DFT results

Formula  Space group  Case  Functional  Remark  Result  expt.
Mg₂Ir₃Ga  No. 166  lattice fixed to that of Mg₂Co₃Ga  TPSS  -  density of states within about 0.2 eV of the Fermi level 1.032 states/eV per atom  -
BiVO4  Cmcm  -  optPBE-vdW  -  mean electron effective mass 1.08 m_e  -
Pd₂Si₃  No. 194  -  PET-OMAD-S (machine-learned potential)  -  bulk modulus 147 GPa  -
Mg₂GaAl₃O₈  No. 160  biaxial ε∥ = +1.2%, (101̄0) plane  r2SCAN  -  computed smallest direct gap 4.050 eV  -
Mg2Ti4CN  P-3m1  -2% uniaxial strain along [0001]  HSE06  -  density of states within about 0.2 eV of the Fermi level 0.404 states/eV per atom  -
Mo2IrAg2Pt3  Pmm2  -  v2-sregTM  -  density of states within about 0.2 eV of the Fermi level 0.946 states/eV per atom  -
ZrTiAs₂Se₂  No. 12  -  TPSS  doubtful: it includes the strain energy of another functional's geometry  energy relative to the Imm2 order 1.317 meV/atom  -
Sb₂Se₂Te  No. 166  -2% uniaxial deformation along [112̄0]  HSE06+D3  -  computed smallest direct gap 0.849 eV; energy relative to the unstrained cell 2.461 meV/atom; uniaxial stress, positive in tension -1.365 GPa  -
TaMo  No. 12  -  r2SCAN  -  elastic Debye temperature 340.3 K  -
NbOI₂  No. 12  -  HSE06+D3  -  density 5.508 g/cm³; mean distance to the nearest neighbour 2.371 Å; lattice constant a 15.74 Å; lattice constant b 3.847 Å; lattice constant c 7.490 Å; β of the conventional cell 105.3 °  -
Fe₂Co₂Al₃Si  No. 99  -  PBEsol  -  volume 11.0 Å³/atom  -
BeHg₃S₄  No. 215  biaxial ε∥ = +2.4%, (001) plane  r2SCAN  -  mean electron effective mass 0.11 m_e  -
AgInTeSe  Cc  P1 order with 67% unlike pairs  vdW-DF  doubtful: it includes the strain energy of another functional's geometry  energy relative to the I212121 order -2.588 meV/atom  -
Y₂Ga₂Ge₂N  No. 139  at 7.5 GPa  r2SCAN-L  -  density of states within about 0.2 eV of the Fermi level 0.358 states/eV per atom  -
Pd2Ge3  P63/mmc  -  PET-OMAD-S (machine-learned potential)  -  formation energy -0.33 eV/atom  -
PdPt₂Si₄  No. 166  -  MACE-MPA-0 (machine-learned potential)  -  lowest optical phonon at the zone centre (negative if imaginary) 56.08 cm⁻¹  -
Ca₂Al₃GaB₄O₁₄  No. 146  -  HSE06  -  computed smallest direct gap 6.362 eV  -
Ge2SeTe  -  sheet, -0.75% biaxial strain in its plane  PET-OMAD-S (machine-learned potential)  -  energy relative to the unstrained cell 0.853 meV/atom; mean in-plane stress, positive in tension -0.437 N/m  -
Sr₄PbSeI₂  No. 10  -  SevenNet-0 (machine-learned potential)  doubtful: it relaxed to a cell whose proportions differ from the given one's by over 8%  volume 38.9 Å³/atom  -
TaMoCo3Al3  Pmm2  -  HSE06  -  volume 14.0 Å³/atom  -
CoCu11  C2/m  -  r2SCAN+rVV10  -  computed band gap 0.00 eV  -
CoPt₂Cu₂Al  No. 42  at 3 GPa  EV93  -  net magnetic moment 0.24 μB/atom  -
In7P4As3  R3m  -  HSE06  -  computed smallest direct gap 0.768 eV  -
Hf₅C₄As  No. 71  -  PBEsol  -  lowest optical phonon at the zone centre (negative if imaginary) 63.51 cm⁻¹  -
Li3AcSb2  P-3m1  -  N12-SX  -  volume 23.9 Å³/atom  -
TiNiCu₂  No. 216  -  MS1  -  density of states within about 0.2 eV of the Fermi level 0.732 states/eV per atom; mean Fermi velocity 3.769 10⁵ m/s; energy relative to the P4/nmm structure 22.42 meV/atom  -
stannite Cu₂ZnSiTe₄  No. 121  -1.5% uniaxial deformation along [110]  HSE06  -  computed band gap 1.01 eV  unstrained Cu2ZnSiTe4 (stannite, I-42m): band gap = 1.47 eV (300 K, direct)
Y₂Ir₆B  No. 225  biaxially strained by +2% in the (001) plane, cell otherwise fixed  r2SCAN  -  mean distance to the nearest neighbour 2.320 Å; shortest distance from B to its first shell of neighbours 2.129 Å; longest distance from B to its first shell of neighbours 2.158 Å  -
Lu3NiGa2In3  P-62m  on the lattice of Lu3NiGa2Al3  r2SCAN  -  mean distance to the nearest neighbour 2.667 Å; mean distance from the In site to its 6 nearest neighbours 2.710 Å  -
thortveitite-type Cr₂P₂O₇  -  -  PBEsol+DMFT  -  largest lasting moment of a d shell in the paramagnet 3.920 μB; largest instantaneous moment of a d shell 3.963 μB  -
CdSnS  No. 156  biaxially strained by +2.4% in the (0001) plane, cell otherwise fixed  HSE06  -  density of states within about 0.2 eV of the Fermi level 0.260 states/eV per atom; mean Fermi velocity 7.299 10⁵ m/s  -
SiO₂  No. 4  -  LDA  -  volume 12.8 Å³/atom  SiO2 (P3221): volume = 12.55 Å³/atom (diffraction)